r²SCAN run on Ag3AsSe4 in No. 121, mercury-on-silver substitution (site 1 of 2), on 1 of 12 sublattice sites finished: ΔE_sub = 0.21 eV
PBE+D3(BJ) run on cubic CsO4Cl, neutral cesium vacancy, 24-atom supercell, referenced to the pure elements (remark: doubtful: it includes the strain energy of another functional's geometry) finished: energy of formation = 6.17 eV
LDA run on BiSbSeTe2, sheet finished: CBM depth below vacuum = 4.81 eV
GGA-PBE run on WZ aluminum arsenide finished: average volume per atom = 23.5 Å^3/atom [experiment: AlAs (F-43m): volume = 22.67 Å³/atom (diffraction)]